DFT results

Within r2SCAN meta-GGA, Rb8Co3O8 [C2/m] (remark: the magnetic order is undecided) is found to have a largest atom-resolved magnetic moment of 2.57 Bohr magnetons, a magnetization of 0.00 T and a FM stabilisation energy against the most favourable competing order of 0.0 meV per magnetic atom. Fe3SnGe2 [P6/mmm] was studied in r2SCAN meta-GGA, where its largest atom-resolved magnetic moment equals 2.42 Bohr magnetons, its magnetization equals 0.00 T, its unsigned degree of spin polarisation at EF equals 0.00 % and its FM stabilisation energy against the most favourable competing order equals -14 meV per magnetic atom. Within r2SCAN meta-GGA, perovskite GdTiO3 is found to have a largest atom-resolved magnetic moment of 6.80 Bohr magnetons, a magnetization of 1.19 T and a FM stabilisation energy against the most favourable competing order of -35 meV per magnetic atom. Measurements on GdTiO3 (Pnma) find a saturation moment per atom of 1.16 μB (at high field, magnetization). Within DFT (PBEsol), Y3FeAl3Si2 [P-62m] is found to have a largest atom-resolved magnetic moment of 0.88 Bohr magnetons, a magnetization of 0.00 T, an unsigned degree of spin polarisation at EF of 0.00 % and a FM stabilisation energy against the most favourable competing order of -11 meV per magnetic atom. Within r2SCAN+U, BaY2NiO5 [Immm] is found to have a largest atom-resolved magnetic moment of 1.61 Bohr magnetons, a magnetization of 0.00 T and a FM stabilisation energy against the most favourable competing order of -57 meV per magnetic atom. Mn5SiB2 [I4/mcm] was studied in r2SCAN meta-GGA, where its largest atom-resolved magnetic moment equals 2.39 Bohr magnetons, its magnetization equals 1.39 T, its unsigned degree of spin polarisation at EF equals 45 % and its FM stabilisation energy against the most favourable competing order equals 56 meV per magnetic atom. In the lab, it shows a saturation moment per atom of 0.7664 μB (polycrystal, 5 K, SQUID magnetometry). Ni5Ge [Cmme] was studied in r2SCAN meta-GGA, where its largest atom-resolved magnetic moment equals 0.62 Bohr magnetons, its magnetization equals 0.00 T, its unsigned degree of spin polarisation at EF equals 0.00 % and its FM stabilisation energy against the most favourable competing order equals -4 meV per magnetic atom. Within r2SCAN meta-GGA, FeNi4Zn3 [P4/mmm] (remark: the magnetic order is undecided) is found to have a largest atom-resolved magnetic moment of 3.13 Bohr magnetons, a magnetization of 0.00 T, an unsigned degree of spin polarisation at EF of 0.00 % and a FM stabilisation energy against the most favourable competing order of -2 meV per magnetic atom. Within r2SCAN+rVV10, K2Cu(C2O4)2·4H2O [P21/c] (remark: the magnetic order is undecided) is found to have a largest atom-resolved magnetic moment of 0.67 Bohr magnetons, a magnetization of 0.04 T and a FM stabilisation energy against the most favourable competing order of 0.0 meV per magnetic atom. Sc3Co2Ge3 [Cmcm] was studied in r2SCAN meta-GGA, where its largest atom-resolved magnetic moment equals 1.07 Bohr magnetons, its magnetization equals 0.00 T, its unsigned degree of spin polarisation at EF equals 0.00 % and its FM stabilisation energy against the most favourable competing order equals -7 meV per magnetic atom. Within r2SCAN+U, Ti2TaO6 [C2/m] is found to have a largest atom-resolved magnetic moment of 0.34 Bohr magnetons, a magnetization of 0.00 T and a FM stabilisation energy against the most favourable competing order of -2 meV per magnetic atom. Within r2SCAN meta-GGA, U2PN2 [P-3m1] is found to have a largest atom-resolved magnetic moment of 1.26 Bohr magnetons, a magnetization of 0.42 T and an unsigned degree of spin polarisation at EF of 100 %. In experiments on U2PN2 (P-3m1), the ordered moment is 1.7 μB (for U, 4 K, neutron diffraction). Within r2SCAN+U, Mg2FeO2(BO3) ludwigite is found to have a largest atom-resolved magnetic moment of 3.98 Bohr magnetons, a magnetization of 0.00 T and a FM stabilisation energy against the most favourable competing order of -8 meV per magnetic atom. Within r2SCAN meta-GGA, dicobalt boride [I4/mcm] is found to have a largest atom-resolved magnetic moment of 1.43 Bohr magnetons, an unsigned degree of spin polarisation at EF of 45 % and a FM stabilisation energy against the most favourable competing order of 46 meV per magnetic atom. Measurements on it find an ordered moment of 0.8 μB (tetragonal CuAl2-type, for Co). Within r2SCAN meta-GGA, ZrCuSiAs-type LaMnAsO [P4/nmm] is found to have a largest atom-resolved magnetic moment of 3.91 Bohr magnetons, a magnetization of 0.00 T and a FM stabilisation energy against the most favourable competing order of -475 meV per magnetic atom. When it is measured, the ordered moment is 3.34 μB (tetragonal, powder, for Mn, 2 K, neutron diffraction). KNi3(PO4)(P2O7) [P21/c] was studied in r2SCAN+U (remark: the magnetic order is undecided), where its largest atom-resolved magnetic moment equals 1.75 Bohr magnetons, its magnetization equals 0.00 T and its FM stabilisation energy against the most favourable competing order equals -1 meV per magnetic atom. Within r2SCAN meta-GGA, Mn2CoB2 [P4/mbm] is found to have a largest atom-resolved magnetic moment of 2.78 Bohr magnetons, a magnetization of 1.78 T, an unsigned degree of spin polarisation at EF of 48 % and a FM stabilisation energy against the most favourable competing order of 95 meV per magnetic atom. scheelite-type europium(II) molybdate was studied in r2SCAN+U+rVV10, where its largest atom-resolved magnetic moment equals 6.45 Bohr magnetons, its magnetization equals 1.01 T, its unsigned degree of spin polarisation at EF equals 100 % and its FM stabilisation energy against the most favourable competing order equals 11 meV per magnetic atom. Within r2SCAN meta-GGA, MnFePd6 [P4/mmm] is found to have a largest atom-resolved magnetic moment of 4.14 Bohr magnetons, a magnetization of 0.93 T, an unsigned degree of spin polarisation at EF of 45 % and a FM stabilisation energy against the most favourable competing order of 67 meV per magnetic atom. α-copper(II) pyrovanadate was studied in HSE06 hybrid DFT, where its largest atom-resolved magnetic moment equals 0.76 Bohr magnetons, its magnetization equals 0.00 T and its FM stabilisation energy against the most favourable competing order equals -2 meV per magnetic atom. In experiments on it, the ordered moment is 0.93 μB (for Cu, neutron diffraction). Eu3Si4P6 [P21/m] was studied in r2SCAN meta-GGA (remark: the magnetic order is undecided), where its largest atom-resolved magnetic moment equals 6.86 Bohr magnetons, its magnetization equals 0.86 T, its unsigned degree of spin polarisation at EF equals 81 % and its FM stabilisation energy against the most favourable competing order equals 2 meV per magnetic atom. MnCoAl2 [P4/mmm] was studied in r2SCAN meta-GGA, where its largest atom-resolved magnetic moment equals 2.90 Bohr magnetons, its magnetization equals 0.60 T, its unsigned degree of spin polarisation at EF equals 10 % and its FM stabilisation energy against the most favourable competing order equals 57.7 meV per magnetic atom. Rb3CoI5 [Pnma] was studied in r2SCAN+U+rVV10, where its largest atom-resolved magnetic moment equals 2.57 Bohr magnetons, its magnetization equals 0.00 T and its FM stabilisation energy against the most favourable competing order equals -2 meV per magnetic atom. Within r2SCAN+U, CaMnSiO4 [Pnma] is found to have a largest atom-resolved magnetic moment of 4.26 Bohr magnetons, a magnetization of 0.00 T and a FM stabilisation energy against the most favourable competing order of -4 meV per magnetic atom. Within r2SCAN+U, HfVO4 [P2/c] is found to have a largest atom-resolved magnetic moment of 0.78 Bohr magnetons, a magnetization of 0.00 T and a FM stabilisation energy against the most favourable competing order of -1 meV per magnetic atom. Co13Ir2 [P-1] was studied in r2SCAN meta-GGA, where its largest atom-resolved magnetic moment equals 2.02 Bohr magnetons, its magnetization equals 1.78 T, its unsigned degree of spin polarisation at EF equals 60 % and its FM stabilisation energy against the most favourable competing order equals 55 meV per magnetic atom. Within r2SCAN meta-GGA, cubic strontium manganite is found to have a largest atom-resolved magnetic moment of 2.39 Bohr magnetons, a magnetization of 0.00 T and a FM stabilisation energy against the most favourable competing order of -107 meV per magnetic atom. When it is measured, the ordered moment is 2.6 μB (for Mn, 77 K, neutron diffraction). Within DFT (PBEsol), Gd6NiTe2 [P-62m] is found to have a largest atom-resolved magnetic moment of 7.17 Bohr magnetons, a magnetization of 2.24 T, an unsigned degree of spin polarisation at EF of 21 % and a FM stabilisation energy against the most favourable competing order of 9 meV per magnetic atom. LiMo2O4 [Imma] was studied in r2SCAN+U+rVV10, where its largest atom-resolved magnetic moment equals 1.66 Bohr magnetons, its magnetization equals 0.00 T and its FM stabilisation energy against the most favourable competing order equals -116 meV per magnetic atom. Within r2SCAN+U, NiV9O15 [P-1] (remark: the magnetic order is undecided) is found to have a largest atom-resolved magnetic moment of 1.63 Bohr magnetons, a magnetization of 0.69 T, an unsigned degree of spin polarisation at EF of 100 % and a FM stabilisation energy against the most favourable competing order of -13 meV per magnetic atom. LaMnSi2 [Cmcm] was studied in r2SCAN meta-GGA, where its largest atom-resolved magnetic moment equals 3.50 Bohr magnetons, its magnetization equals 0.00 T, its unsigned degree of spin polarisation at EF equals 0.00 % and its FM stabilisation energy against the most favourable competing order equals -81 meV per magnetic atom. Experiment gives it an ordered moment of 2.07 μB (for Mn, give or take 0.19, at 2 K, by neutron diffraction, on a powder) and a saturation moment per atom of 0.45 μB (powder, 4.2 K, magnetisation extrapolated to infinite field). LiMn3S6 [P-3m1] was studied in r2SCAN+rVV10, where its largest atom-resolved magnetic moment equals 3.39 Bohr magnetons, its magnetization equals 0.68 T, its unsigned degree of spin polarisation at EF equals 100 % and its FM stabilisation energy against the most favourable competing order equals 12 meV per magnetic atom.